| compound | symmetry | method | mean atomic volume [Å^3/atom] | experiment |
|---|---|---|---|---|
| beta-BaZn2As2 | No. 139 | r2SCAN | 23 | BaZn2As2 (Pnma): volume 23.19 Å³/atom (diffraction) |
| orthorhombic KOH | No. 36 | r2SCAN | 14 | KOH (P21/c): volume 14.04 Å³/atom (diffraction) |
| trigonal Eu2ZnH4Cl2 | No. 143 | r2SCAN | 17 | - |
| Cs3VSe4 | I-43m | r2SCAN | 40 | - |
| monoclinic NaRhGeO4 | No. 11 | r2SCAN | 12 | - |
| tetragonal CsRbCr2F6 | No. 83 | r2SCAN | 16 | - |
| trigonal Mg2NbNi3As3 | No. 156 | r2SCAN | 16 | - |
| monoclinic CsHg4Cl5 | No. 12 | r2SCAN+rVV10 | 28 | - |